Simulation summary

Within PBEsol, ZnAg$_3$ [Pm$\bar{3}$m, no. 221] is found to have a density of electronic states g(E) within roughly 0.4 eV on either side of the Fermi level of 0.276 states/eV per atom. Within PBEsol, the (111) surface of diamond-cubic Ge [Fd-3m] (16.4 Å film, hydrogen-capped) is found to have an electron affinity (EA) of 4.08 eV. The (100) face of ScLi [P4/nmm, no. 129] (9.6-Å-thick slab) was studied in BLYP (remark: doubtful: it includes the strain energy of another functional's geometry), where its surface energy per unit area equals 0.81 J/m². SnSi$_2$ [Imma, no. 74] was studied in r²SCAN (remark: doubtful), where its density of electronic states g(E) within roughly 0.2 eV on either side of the Fermi level equals 0.046 states/eV per atom. Al2PAs [R3m] was studied in PET-OMAD-S+D3(BJ) (machine-learned potential), where its ΔE$_f$ equals -0.43 eV/atom. A free-standing 2D crystal of TaSe$_2$ was studied in LDA, where its work function φ equals 5.64 eV. ordered Zn$_{0.25}$Cd$_{0.75}$P$_2$ [C222, no. 21] was studied in PBE+D3, where its volume per atom equals 21.4 Å³ per atom. Within PBE, a neutral B-on-C antisite (next to 2 C and 2 N) in BC2N [Pmm2] (32-atom cell, from the pure elements) is found to have a formation enthalpy of -1.13 eV. A neutral Si vacancy (site 2 of 2) in GeSi5N8 [I-4] (56-atom cell) was studied in PBE, where its total magnetic moment per cell equals 4 μ_B and its largest local spin magnetic moment μ$_{spin}$ equals 0.360 μ_B. Measurements on PtSn4 (Ccce) find a volume of 23.39 Å³/atom (diffraction). Within PBEsol, PtSn4 [Ccce] is found to have a volume per atom of 23.4 Å³ per atom. Within LDA, PtPBr [P3m1] (remark: doubtful: it includes the strain energy of another functional's geometry) is found to have a ΔE$_f$ of -0.38 eV/atom. P substituting for S in a sheet of WSSe (1 in 12) was studied in PBEsol, where its total magnetic moment per cell equals 1 μ_B and its largest local spin magnetic moment μ$_{spin}$ equals 0.165 μ_B. Cu3Ru [Pm-3m] was studied in LDA, where its density of electronic states g(E) within roughly 0.4 eV on either side of the Fermi level equals 1.008 states/eV per atom. Al3PAs2 [P3m1] was studied in r2SCAN+D3(BJ) (remark: doubtful: it includes the strain energy of another functional's geometry), where its ΔE$_f$ equals -0.64 eV/atom. Within PET-OMAD-S (machine-learned potential), Ga3Al2AsSb4 [Cm] is found to have a K$_0$ of 52 GPa. MoW$_3$Se$_3$S$_3$Te$_2$ [Pm, no. 6] was studied in PW91 (remark: doubtful: it includes the strain energy of another functional's geometry), where its formation energy referenced to the Pm phases of W$_3$MoS$_6$Te$_2$ and W$_3$MoSe$_6$Te$_2$ equals 14.38 meV per atom.